Simulation summary

formula & symmetry & measured & functional & bulk modulus [GPa] \\
\hline
Mg$_8$Al & C2/m, #12 & - & r²SCAN+rVV10 & 43 \\
LaSc$_2$Se$_4$ & Cmcm, #63 & - & r²SCAN & 71 \\
MgCd7Te8 & F-43m & - & r²SCAN+rVV10 & 42 \\
Sc$_2$TaN$_3$ & Pnma, #62 & - & r²SCAN+rVV10 & 268 \\
Cd$_2$AsCl$_2$ & P2$_1$/c, #14 & - & r²SCAN+rVV10 & 40 \\
AlZr4N3 & P63/mmc & - & GGA-PBEsol & 192 \\
AgInS2 & Pna21 & AgInS2 (chalcopyrite, I-42d): bulk modulus = 54.1 GPa & r²SCAN+rVV10 & 61 \\
Mn$_3$Ni$_9$Ga$_4$ & P4/mmm, #123 & - & r²SCAN & 175 \\
Ca$_5$Ga$_2$As$_6$ & Pbam, #55 & - & r²SCAN+rVV10 & 56 \\
BaPt$_5$Si$_{12}$ & C2/m, #12 & - & r²SCAN & 144 \\
HfNbGe & Pnma, #62 & - & r²SCAN & 162 \\
Y2Ir2Ge & C2/c & - & r²SCAN & 126 \\
Hf$_4$ZrN$_6$ & Cmcm, #63 & - & r²SCAN & 242 \\
Ca$_3$GeSi$_2$O$_9$ & P-1, #2 & - & r²SCAN & 96 \\
Y2Sc3Rh2 & C2/c & - & r²SCAN & 76 \\
NbPdGe & Pnma, #62 & - & r²SCAN+rVV10 & 196 \\
Sm$_3$BiO$_6$ & Ia-3, #206 & - & r²SCAN & 137 \\
Ti3B3N & Cmcm & - & r²SCAN+rVV10 & 253 \\
Mg$_2$Al$_7$ & P-31m, #162 & - & GGA-PBEsol & 68 \\
LiCuSnO$_4$ & C2/m, #12 & - & r²SCAN & 106 \\
Li$_4$SrN$_2$ & I4$_1$/amd, #141 & - & r²SCAN & 57 \\
α-MnMoO4-type CrVO4 & C2/m & CrVO4 (orthorhombic CrVO4-type (phase III), Cmcm): bulk modulus = 63 GPa (300 K, high-pressure powder XRD) & r²SCAN+U & 163 \\
Pt$_2$Au$_3$ & R-3m, #166 & - & r²SCAN & 193 \\
Fe2VSi & Fm-3m & - & r²SCAN & 208 \\